Simulation summary

1. double perovskite cesium sodium scandium chloride: PET-OMat-S (machine-learned potential) volume 30 Å³ per atom
2. Nb3B2 [P4/mbm]: DFT (PBEsol) volume 12 Å³ per atom
3. CuRuP [F-43m]: DFT (PBEsol) volume 13 Å³ per atom
4. SiO2 [I41/amd], started as anatase: BKS (force field) volume 8 Å³ per atom [lab value: SiO2 (P3121): volume = 12.56 Å³/atom (diffraction)]
5. ordered Mg0.25Zn0.75O [Pm], uniaxially strained by +1.5% along [001]: rigid-ion Morse (force field) volume 12 Å³ per atom
6. Ni4Co3 [I4/mmm], uniaxially strained by +0.8% along [001]: MEAM (force field) volume 11 Å³ per atom
7. ZnP2 (zinc diphosphide) [Pna21], P = 5 GPa: DFT (PBEsol) volume 18 Å³ per atom [lab value: ZnP2 (P43212) at ambient pressure: volume = 19.82 Å³/atom (diffraction)]
8. GaAu2Mg2 [Immm]: DFT-LDA volume 18 Å³ per atom
9. Cu2SiTe4 [I-42m]: SOGGA volume 26 Å³ per atom
10. AlHf7C2N2 [Pmm2], -1.5% (001) biaxial strain: DFT (PBEsol) volume 15 Å³ per atom
11. HfMn2AsP [P4/mmm]: MACE-MPA-0 (machine-learned potential) (remark: doubtful: it relaxed to a cell whose proportions differ from the given one's by over 8%) volume 14 Å³ per atom
12. In2Ba3Se6 [I4/mmm]: MACE-MPA-0 (machine-learned potential) volume 33 Å³ per atom
13. Al2CoSi2 [C2/m]: MACE-MPA-0 (machine-learned potential) volume 14 Å³ per atom
14. OsU2C2 [I4/mmm]: DFT-LDA volume 14 Å³ per atom
15. V4C2GaSn [P-6m2]: MACE-MPA-0 (machine-learned potential) volume 13 Å³ per atom
16. Pd7V [I4/mmm], +3% (110) biaxial strain: r2SCAN meta-GGA volume 15 Å³ per atom
17. VSnS4 [I-4]: DFT (PBEsol) volume 25 Å³ per atom
18. In2Al6As7Bi [P3m1]: DFT (PBEsol) volume 25 Å³ per atom
19. TiAl2BaO6 [P4/mmm]: r2SCAN meta-GGA volume 10 Å³ per atom
20. ZrHfGe2O8 [Pm]: SevenNet-l3i5 (machine-learned potential) volume 12 Å³ per atom
21. B4NP2As [P3m1], P = 2.5 GPa: DFT (PBEsol) volume 11 Å³ per atom
22. InBSb2 [P3m1]: r2SCAN meta-GGA volume 25 Å³ per atom
23. PtS2Cl6 [P-1], P = 1 GPa: r2SCAN+D3(BJ) volume 23 Å³ per atom
24. Ni4YB [P6/mmm], +1% (0001) biaxial strain: DFT (PBEsol) volume 12 Å³ per atom
25. Tb2O2Se (terbium oxyselenide) [I4/mmm]: r2SCAN meta-GGA volume 18 Å³ per atom
26. Co6TaMg [P4/mmm]: EAM (force field) volume 13 Å³ per atom
27. In2Cu2Pd3 [R-3m], +0.5% (0001) biaxial strain: DFT (PBEsol) volume 16 Å³ per atom
28. Cu2DySi2 [I4/mmm], uniaxially strained by +1% along [001]: DFT (PBEsol) volume 15 Å³ per atom
29. AlCd7 [Fm-3m]: r2SCAN+SOC volume 21 Å³ per atom
30. Pt3Ti [Pmmn]: r2SCAN meta-GGA volume 15 Å³ per atom [lab value: Pt3Ti (P-3m1): volume = 14.61 Å³/atom (diffraction)]
31. HgAg2SiSe2Te2 [Cm], 50% unlike-species pairs, Cm ordering: r2SCAN meta-GGA volume 29 Å³ per atom
32. KAt (potassium astatide) [P63/mmc]: PET-MAD-S 1.6 (machine-learned potential) volume 62 Å³ per atom